First-principles data

According to HSE06@PBE, cubic potassium hexafluorosilicate [Fm$\bar{3}$m] (pressurized to 3 GPa) has a calculated minimum direct energy gap of 10.40 eV. When K2SiF6 (Fm-3m) at ambient pressure is measured, the optical gap is 9.6 eV (powder, 7.3 K, exciton peak in synchrotron VUV luminescence excitation spectrum).
At the RPBE level, Al$_{2}$PAs [P$\bar{4}$m2] ((001) biaxial strain, ε = +1.5%) shows a volume of 22.9 A^3/atom.
According to LDA, CsCl-type ScRu ((001) biaxial strain, ε = -0.5%) has a near-Fermi-level density of states (DOS, window half-width ≈ 0.2 eV) of 0.854 states/eV per atom, an average Fermi velocity of 5.504 10⁵ m/s, an unscreened plasma energy averaged over polarisation directions of 7.710 eV, a Drude ħω_p (ab-plane component) of 7.713 eV, a Drude ħω_p (c-axis component) of 7.704 eV and a directionally averaged resistivity–mean free path product of 6.174 10⁻¹⁶ Ω m².
At the PET-OMAD-S (machine-learned potential) level, Na4I3F [Pm-3m] (remark: doubtful: the cell and its end members may not have kept one structure) shows a mixing energy relative to NaI and NaF in the Fm$\bar{3}$m structure of 184.1 meV atom⁻¹.
At the PBEsol level, CsCl-type cesium bromide (pressurized to 2 GPa) shows a calculated minimum direct energy gap of 4.569 eV. When CsBr (Pm-3m) at ambient pressure is measured, the band gap is 7.3 eV.
According to LDA, VRuSi [F-43m] (on the lattice of VCoSi) has a near-Fermi-level density of states (DOS, window half-width ≈ 0.2 eV) of 1.236 states/eV per atom and an average Fermi velocity of 2.875 10⁵ m/s.
At the PET-OMAD-S (machine-learned potential) level, Pt3Au [Pm-3m] shows a K$_{0}$ of 239 GPa.
According to PBEsol, fluorite-type AuGa$_{2}$ has a volume of 18.8 A^3/atom. Measurements on AuGa2 (Fm-3m) find a volume of 18.57 Å³/atom (diffraction).